PBE gives Fe$_4$SnSi$_3$ in R3 a cell volume per atom of 13 Å3/atom.
PBEsol gives Ba2Sr2MoRuO8 in Amm2 a cell volume per atom of 15 Å3/atom.
PBE predicts that La4MgZn3 in Im-3m has a cell volume per atom of 28 Å3/atom.
PBE+D3(BJ) predicts that Be$_2$CdZnTe$_4$ in Cm has a cell volume per atom of 26 Å3/atom.
PBEsol gives CsTi$_2$CP in P4mm a cell volume per atom of 24 Å3/atom.
PBE gives PdNiGe2 in P21/m a cell volume per atom of 15 Å3/atom.
r2SCAN gives HfTh$_3$Pd$_{12}$ in P$\bar{3}$m1 a cell volume per atom of 18 Å3/atom.
LDA gives Pd8SnPb3Ge4 in Cm a cell volume per atom of 18 Å3/atom.
PBEsol predicts that ferroelectric lithium niobate has a cell volume per atom of 11 Å3/atom. As measured, it has a volume of 10.63 Å³/atom (293 K, diffraction).
MACE-MPA-0 (machine-learned potential) gives pyrochlore neodymium zirconate a cell volume per atom of 14 Å3/atom. In the lab, it shows a volume of 13.86 Å³/atom (diffraction).
SevenNet-l3i5 (machine-learned potential) gives CoNiCuPd in Pmm2 a cell volume per atom of 12 Å3/atom.
r2SCAN gives Nb$_2$Cr$_2$CN in P4mm a cell volume per atom of 11 Å3/atom.